Calculations on CdTe (P42/mnm) (+3.38% shear strain between [001] and [110]) with hybrid DFT (HSE06) yield a CBM effective mass of 0.11 m_0. When unstrained CdTe (F-43m) is measured, the electron mass is 0.11 m_e (density-of-states). With BEEF-vdW, we obtain for NaHS (sodium bisulfide) (P4/nmm) (remark: doubtful: it relaxed to a cell whose proportions differ from the given one's by over 8%) a computed bandgap of 3.1 eV. Calculations on CsH$_{6}$MnNa (F$\bar{4}$3m) with N12-SX yield a total magnetic moment per atom of 0.3 Bohr magnetons per atom. With DFT (r2SCAN), we obtain for La$_{4}$N$_{5}$Zr (I4/m) a D(E) averaged from about 0.2 eV below to about 0.2 eV above E$_{F}$ of 0.196 states/eV per atom, a polycrystalline shear modulus in the Voigt-Reuss-Hill approximation of 76.73 GPa, a Hill-averaged Young's modulus of 194.9 GPa, a c$_{11}$ of 245.1 GPa, a c$_{12}$ of 95.81 GPa and a c$_{13}$ of 91.06 GPa. With DFT (r2SCAN), we obtain for Bi$_{3}$SbTl$_{4}$ (I4/mmm) an atomic volume of 31 Å³/atom. With evGW0@r2SCAN, we obtain for Cs$_{2}$PdS$_{2}$ (Cmc2$_{1}$) (-1.2% biaxial strain parallel to (100)) a computed bandgap of 2.7 eV. Calculations on FeMn$_{2}$Pd$_{2}$Pt (P4mm) (in the Mn$_{2}$FePtNi$_{2}$ lattice) with DFT (PBEsol) yield a nearest-neighbor distance averaged over all atoms of 2.539 angstrom and an average distance from the Pd site to its 12 nearest neighbors of 2.600 angstrom. With SG4, we obtain for FeHfMnNb (F$\bar{4}$3m) a c$_{44}$ of 62.15 GPa, a Poisson's ratio (Voigt–Reuss–Hill average) of 0.317, a longitudinal wave velocity of the polycrystalline aggregate of 5.443 km s⁻¹, a S-wave velocity of the polycrystalline material of 2.816 km s⁻¹ and an elastic-constant Debye temperature T$_{D}$ of 386.2 K. With DFT (PBEsol), we obtain for CoIn$_{5}$Pd$_{4}$ (P4/mmm) a ρ of 10.57 g/cm³, a nearest-neighbor distance averaged over all atoms of 2.775 angstrom, a cell parameter a of 3.177 angstrom, a unit-cell edge length c of 16.48 angstrom and a mean first-shell distance at the In site of 2.877 angstrom. Calculations on Ag$_{4}$MgP$_{2}$ (P4$_{2}$/mnm) with DFT (PBEsol) yield an atomic volume of 18 Å³/atom. With DFT (PBEsol), we obtain for SrCaMo2O8 (I-4) a strong-absorption edge at α = 10 × 10⁴ cm⁻¹ of 3.964 eV, an optical reflectivity at a wavelength of 589 nm of 15.97 %, a refractive index n (λ = 589 nm) of 2.331, an optical extinction coefficient at a wavelength of 589 nm of 0.000 and a refractive index n (λ = 193 nm) of 2.237. Calculations on 3R-WS2 (R3m) with HSE06+D3 yield a computed smallest direct gap of 2.427 eV and a m$_{h}$* (harmonic average over directions) of 0.652 m_0. In experiments on it, the smallest direct gap is 2.06 eV (3R, 77 K, A exciton transition energy, exciton binding not added). In experiments on WS2 (single-layer 2H, P63/mmc), the hole mass is 0.45 m_e (monolayer, doped, 85 K, ARPES).